1. InVC2 (P3m1): GGA-PBEsol lattice constant a 3.414 Å, lattice constant c 5.444 Å
2. Ce2ZrS6 (P-3m1), Y substituting for Ce, 1 in 8: GGA-PBEsol lattice constant a 4.609 Å, lattice constant c 10.48 Å, mean distance from the doped site to its 8 nearest neighbours 2.820 Å, change in volume per atom -0.279 %
3. SnSi3 (R3m, No. 160), Bi_Si (next to 4 Si), doped with 16.7% bismuth: GGA-PBEsol lattice constant a 4.140 Å, lattice constant c 21.21 Å, mean distance from the doped site to its 4 nearest neighbours 2.741 Å, change in volume per atom 12.44 %
4. Ba2SnO4 (I4/mmm): GGA-PBE lattice constant a 4.224 Å, lattice constant c 13.44 Å, density 6.335 g/cm³, mean distance to the nearest neighbour 2.263 Å, shortest distance between two atoms 2.092 Å [observed: a = 4.13, c = 13.27 Å; Ba2SnO4 (I4/mmm): density = 6.4 g/cm³ (nanostructure, experimental, nanocrystalline powder, hydrostatic in toluene)]
5. TiNbCN (R3m, No. 160), Mn_Ti, 1 out of 7: GGA-PBEsol lattice constant a 3.058 Å, lattice constant c 15.03 Å, mean distance from the doped site to its 6 nearest neighbours 2.149 Å, change in volume per atom -0.629 %
6. hafnia (HfO2) (P42/nmc, No. 137), F_O, 12.5% F doping, +0.5% biaxial strain in the (001) plane: GGA-PBEsol lattice constant a 3.570 Å, lattice constant c 5.053 Å, mean distance from the doped site to its 2 nearest neighbours 2.309 Å, change in volume per atom -1.328 %
7. In4Ga3PAs6 (R3m, No. 160), Pb_In (site 1 of 4), doped with 8.33% lead: GGA-PBE lattice constant a 4.236 Å, lattice constant c 72.84 Å, mean distance from the doped site to its 4 nearest neighbours 2.768 Å, change in volume per atom 1.123 %
8. PbSb2O3S3 (Cm, No. 8): r2SCAN meta-GGA lattice constant a 5.887 Å, lattice constant b 9.914 Å, lattice constant c 5.885 Å
9. Hf3S4Se2, vanadium incorporated on the hafnium sublattice (next to 5 S and 1 Se) in a sheet, 1 out of 9: GGA-PBEsol lattice constant a 3.575 Å, lattice constant b 18.72 Å, height between the outermost atoms 3.274 Å, mean distance from the doped site to its 6 nearest neighbours 2.438 Å, change in area per atom -2.724 %
10. MgCdZn2S4 (P3m1, No. 156), with +1.5% equibiaxial strain applied parallel to (0001): GGA-PBEsol lattice constant a 3.970 Å, lattice constant c 12.74 Å
11. CrBO3 (R-3c), Sn substituting for Cr, 1 in 8: GGA-PBEsol lattice constant a 4.612 Å, lattice constant c 14.40 Å, mean distance from the doped site to its 6 nearest neighbours 2.067 Å, change in volume per atom 3.632 %
12. ScGa2AlO6 (R3): GGA-PBE lattice constant a 5.093 Å, lattice constant c 13.59 Å
13. Hg2Zn3Te3Se2 (Cm): GGA-PBE lattice constant a 7.574 Å, lattice constant b 4.389 Å, lattice constant c 18.21 Å, density 6.303 g/cm³, mean distance to the nearest neighbour 2.635 Å, mean distance from Te to its 4 nearest neighbours 2.729 Å
14. chalcopyrite MgSnAs2 (I-42d), Sb substituting for Mg, 1 in 8: r2SCAN meta-GGA lattice constant a 6.210 Å, lattice constant c 11.76 Å, mean distance from the doped site to its 4 nearest neighbours 2.753 Å, change in volume per atom 2.515 %
15. In3Al3P2Sb4 (P3m1, No. 156): GGA-PBE lattice constant a 4.381 Å, lattice constant c 21.56 Å
16. Sr2TiSnO6 (P4/mmm, No. 123): GGA-PBE lattice constant a 5.687 Å, lattice constant c 4.042 Å, density 5.562 g/cm³, mean distance to the nearest neighbour 2.155 Å, mean distance from Sn to its 6 nearest neighbours 2.048 Å
17. Ru2Pt (Immm, No. 71): GGA-PBE lattice constant a 2.727 Å, lattice constant b 3.824 Å, lattice constant c 8.278 Å, density 15.28 g/cm³, mean distance to the nearest neighbour 2.661 Å, shortest distance between two atoms 2.650 Å
18. W2Se3Te (Cm, No. 8), Ta_W (site 1 of 3), 1 out of 8: rVV10 lattice constant a 6.858 Å, lattice constant b 26.96 Å, lattice constant c 3.435 Å, mean distance from the doped site to its 6 nearest neighbours 2.613 Å, change in volume per atom 0.532 %
19. Li2AgIn (F-43m, No. 216): GGA-PBEsol lattice constant a 6.484 Å, density 5.765 g/cm³, mean distance to the nearest neighbour 2.807 Å, shortest distance between two atoms 2.807 Å [observed: a = 6.58 Å (X-ray powder diffraction)]
20. Sn6C5Ge (P3m1, No. 156), Ga_Sn (site 3 of 6), doped with 5.56% gallium: r²SCAN+rVV10 lattice constant a 3.620 Å, lattice constant c 18.37 Å, mean distance from the doped site to its 3 nearest neighbours 2.072 Å, change in volume per atom -1.593 %
21. HfZrN2 (P4/nmm), C substituting for N (next to 5 Hf and 1 Zr), 1 in 16: GGA-PBEsol lattice constant a 3.202 Å, lattice constant c 9.078 Å, mean distance from the doped site to its 6 nearest neighbours 2.252 Å, change in volume per atom 0.505 %
22. PtBi2 (P31m): r2SCAN meta-GGA lattice constant a 6.629 Å, lattice constant c 6.343 Å [observed: a = 6.571, c = 6.171 Å (trigonal layered, noncentrosymmetric P31m, single crystal, single-crystal X-ray diffraction)]
23. Ga4Se3S (P3m1, No. 156), Hg_Ga (site 6 of 8), 1 out of 24: PBE+D3(BJ) lattice constant a 3.763 Å, lattice constant c 31.24 Å, mean distance from the doped site to its 4 nearest neighbours 2.582 Å, change in volume per atom 0.101 %
24. aluminium phosphide (AlP) (Imm2, No. 44), with +0.8% equibiaxial strain applied parallel to (110): GGA-PBE lattice constant a 3.875 Å, lattice constant b 3.924 Å, lattice constant c 5.550 Å
25. lithium metal (Li) (Fm-3m, No. 225): GGA-PBEsol lattice constant a 4.335 Å, density 0.566 g/cm³, mean distance to the nearest neighbour 3.066 Å, shortest distance between two atoms 3.066 Å [observed: a = 4.388 Å (γ, fcc, cold-worked, below -201 C), density = 0.5445 g/cm³ (ccp, 78 K)]
26. orthorhombic germanium monoselenide: rev-vdW-DF2 lattice constant a 11.00 Å, lattice constant b 3.891 Å, lattice constant c 4.381 Å [observed: a = 10.818, b = 3.833, c = 4.388 Å (powder XRD, on the paper's own axes)]
27. TiTaAl4 (Amm2, No. 38), Nb_Ta, 1 out of 6: GGA-PBE lattice constant a 3.998 Å, lattice constant b 3.929 Å, lattice constant c 12.27 Å, mean distance from the doped site to its 12 nearest neighbours 2.856 Å, change in volume per atom 0.041 %
28. Mg4AlSb (R-3m), Ag substituting for Mg (10-fold site), 1 in 16: GGA-PBEsol lattice constant a 4.647 Å, lattice constant c 23.83 Å, mean distance from the doped site to its 10 nearest neighbours 3.095 Å, change in volume per atom -0.960 %
29. Ge3Si (P63mc, No. 186): GGA-PBEsol lattice constant a 3.966 Å, lattice constant c 13.00 Å, density 4.615 g/cm³, mean distance to the nearest neighbour 2.414 Å, shortest distance between two atoms other than H 2.398 Å
30. Sr2HfSnO6 (C2/m, No. 12): r2SCAN meta-GGA lattice constant a 9.943 Å, lattice constant b 5.755 Å, lattice constant c 5.781 Å
31. SnGeSi2C4 (Pm, No. 6): GGA-PBEsol lattice constant a 5.626 Å, lattice constant b 3.242 Å, lattice constant c 5.633 Å
32. WMo3S8 (P-6m2, No. 187), Re_Mo (site 2 of 2), 1 out of 12: PBE+D3(BJ) lattice constant a 3.147 Å, lattice constant c 24.12 Å, mean distance from the doped site to its 6 nearest neighbours 2.392 Å, change in volume per atom -0.415 %